Within PBE, monoclinic Ta3WO8 (C2/m) is found to have a volume of 11.8 Å³/atom.
Within r2SCAN+D3(BJ), a freestanding sheet of 4H-stannic sulfide (P63mc) (2-layer stack) is found to have an ionization potential of 7.06 eV. In the lab, SnS2 (P-3m1) shows an ionisation energy of 6.54 eV.
tetragonal SnCuO2 (P4mm) was studied in PBE+D3(BJ), where its volume equals 15.1 Å³/atom.
Within r²SCAN, rhombohedral Cd2PCl(11-20) (R3m) (thickness t = 10.8 Å) is found to have a surface energy of 0.24 J/m2.
The (100) surface of NaAlSi (P4/nmm) (12.3 Å film) was studied in PBEsol, where its mean distance to the nearest neighbour equals 2.701 Å, its distance between the film's outermost nuclei equals 10.30 Å and its shortest distance between two atoms equals 2.439 Å.
Within LDA, a sheet of Bi3SbSe2Te4 (Cm) (2 layers) is found to have a calculated band gap of 0.43 eV.
trigonal CoAgCu2Al6(11-20) (P3m1) (thickness t = 6.2 Å) was studied in PBEsol, where its work function equals 4.60 eV.
trigonal TaWMoP3 (P3m1) was studied in r²SCAN, where its density of states within about 0.2 eV of the Fermi level equals 0.420 states/eV per atom.
CO2 (Ima2) was studied in PBEsol, where its lattice constant a equals 8.601 Å, its lattice constant b equals 6.394 Å and its lattice constant c equals 4.036 Å.
hexagonal Be (beryllium) (P63/mmc) was studied in PBEsol, where its lattice constant a equals 2.259 Å, its lattice constant c equals 3.556 Å, its density equals 1.904 g/cm³, its mean distance to the nearest neighbour equals 2.205 Å and its mean distance from Be to its 12 nearest neighbours equals 2.232 Å. When Be (P63/mmc) is measured, a = 2.29, c = 3.58 Å (hcp, 298 K) and the density is 1.85 g/cm³ (HCP, 298 K).
Within PBE0, a Co substitutional on Li (Co_Li) (site 1 of 3) in monoclinic Li4H3O3Br (P21/m) (12.5% Co doping) is found to have a calculated gap between filled and empty levels of 2.728 eV, a net spin moment of the cell of 2 μB and a largest spin moment on one atom of 1.865 μB.
Within PBEsol, cubic Mg3La(110) (Fm-3m) (thickness t = 10.5 Å) is found to have a surface energy of 0.92 J/m2.
Br substituting for S (site 2 of 3) in Ga8Se5S3 (P1) (1 in 6) was studied in vdW-DF-cx (remark: doubtful: the moment doesn't fit the electron count, so bands are partly filled on this k-mesh), where its net spin moment of the cell equals 0.574 μB and its largest spin moment on one atom equals 0.093 μB.
tetragonal silver gallium disulfide(110) (thickness t = 6.0 Å) was studied in PBEsol, where its electron affinity equals 4.31 eV.
The (010) surface of MgSi (P-1) (5.8 Å film) was studied in BLYP, where its density of states within about 0.2 eV of the Fermi level equals 0.308 states/eV per atom.
Within HSE06@PBE, beta-trisilicon tetranitride(0001) (P63/m) (thickness t = 4.4 Å) is found to have a calculated smallest direct gap of 2.750 eV. Experiment gives bulk Si3N4 (Fd-3m) a band gap of 5.05 eV.